Simulation summary

Q: What does r2SCAN give for rhombohedral Cd8S6SeTe (R3m) ([0001] axis strained uniaxially by -2%)?
A: The E_strain is 2.173 meV atom⁻¹ and the uniaxial stress (tension positive) is -1.269 GPa.

Task: estimate the PET-OMat-S+D3(BJ) (machine-learned potential) result for monoclinic As3PTe6 (Pm).
Answer: volume 26.6 Å^3/atom

Task: estimate the PBEsol result for rhombohedral AcCsOSe (R3m).
Answer: static relative permittivity 13.0

When unstrained LiNbO3 (R3c) is measured, the thermal conductivity is 0.042 W/(cm K), or 4.2 W/(m K) (300 K), the thermal conductivity is 4.5 W/(m K) (single crystal, in the basal plane, 300 K) and the thermal conductivity is 4.4 W/(m K) (single crystal, along c, 300 K).
Q: What does PBEsol give for ferroelectric lithium niobate (R3c) ([0001] axis strained uniaxially by -1.2%)?
A: The min. optical phonon freq. at Γ (imag. as negative) is 146.9 cm^-1, the mean phonon thermal conductivity κ_ph at a temperature of 300 K is 4.151 W/(m·K), the basal-plane (⊥ c) lattice thermal conductivity at room temperature is 3.690 W/(m·K), the lattice contribution to the c-axis thermal conductivity at room temperature is 5.073 W/(m·K) and the direction-averaged lattice contribution to the thermal conductivity at room temperature with every element isotopically pure is 4.157 W/(m·K).

Q: What does PBEsol give for trigonal Zn5MgS5Se (P3m1)?
A: The min. optical phonon freq. at Γ (imag. as negative) is 34.38 cm^-1, the average high-frequency dielectric constant is 5.931, the mean phonon thermal conductivity κ_ph at a temperature of 300 K is 12.49 W/(m·K), the basal-plane (⊥ c) lattice thermal conductivity at room temperature is 14.69 W/(m·K), the direction-averaged lattice contribution to the thermal conductivity at room temperature with every element isotopically pure is 13.03 W/(m·K) and the long-wavelength refractive index n_∞ averaged over polarisation directions is 2.435.

Q: What does r2SCAN+SOC give for monoclinic Pt2W3Mo3 (C2)?
A: The N(E) within ~0.4 eV of E_F is 0.749 states/eV per atom.

Task: estimate the PET-MAD-S 1.6 (machine-learned potential) result for Pb7Se5Te2 (R-3m).
Answer: G_VRH 21.58 GPa, polycrystalline Young's modulus (Hill) 55.71 GPa, elastic constant C11 71.65 GPa, elastic constant C12 25.00 GPa, elastic constant C13 36.36 GPa and elastic constant C33 60.74 GPa

Task: estimate the HSE06 result for monoclinic MoPb2CaO6 (C2/m).
Answer: ΔE_f -1.83 eV per atom

Q: What does PBEsol give for MgCd2Zn3Se6 (P3m1)?
A: The m_e* is 0.09 m_e.

Task: estimate the PET-OMat-S (machine-learned potential) result for tetragonal Fe2CrCSn (P4/mmm) ([001] axis strained uniaxially by +3%).
Answer: volume 12.0 Å^3/atom

Q: What does r2SCAN give for orthorhombic In5P3As2 (Imm2)?
A: The m_e* is 0.04 m_e.

Task: estimate the OFR2 result for trigonal ZnBeSe2 (P3m1) (ε = -4.5% along [0001], all other strain components zero).
Answer: E_strain 20.81 meV atom⁻¹ and uniaxial stress (tension positive) -7.717 GPa

Task: estimate the PBEsol result for HfSiGe2O8 (Cmmm).
Answer: m_e* 0.33 m_e

Q: What does PBEsol give for trigonal WAlScO6 (P312)?
A: The m_e* is 1.15 m_e.

Experimentally, KTa0.50Nb0.50O3 (alloy) has a static permittivity of 290 (at 12.5 GHz, 350 nm film on R-plane sapphire, resonant cavity).
Q: What does PBEsol give for K2TaNbO6 (R3)?
A: The static relative permittivity is 11.0.

Task: estimate the HSE06 result for cubic InCuAgSc (F-43m) (-1% biaxial strain parallel to (001)).
Answer: min. optical phonon freq. at Γ (imag. as negative) 105.0 cm^-1

Task: estimate the r2SCAN result for MgCdSeTe (Cc).
Answer: average high-frequency dielectric constant 5.656 and long-wavelength refractive index n_∞ averaged over polarisation directions 2.378

Q: What does PBEsol0 give for InNbO4 (P21/c)?
A: The calculated E_g is 4.22 eV.

In experiments on In0.5Al0.5P (zincblende random alloy, F-43m), the smallest direct gap is 2.6 eV (film, low-temperature optical absorption).
Q: What does evGW0@PBEsol give for tetragonal AlInP2 (P-4m2) (+2% biaxial strain parallel to (001))?
A: The calculated E_g is 2.29 eV.

Task: estimate the PBEsol result for trigonal IrLiRb2I6 (P-3m1).
Answer: volume 37.4 Å^3/atom

Q: What does PET-OMat-S (machine-learned potential) give for tetragonal ZnLi2GeSe4 (I-42m)?
A: The ΔE_f is -0.77 eV per atom.

Task: estimate the TPSS result for rhombohedral TiHfGe2 (R-3m).
Answer: volume 18.5 Å^3/atom

Task: estimate the PBEsol result for Ta2TiNi (P4mm).
Answer: ΔE_f -0.11 eV per atom

Task: estimate the optB86b-vdW result for tetragonal IrPtSi (P4/nmm).
Answer: N(E) within ~0.2 eV of E_F 0.501 states/eV per atom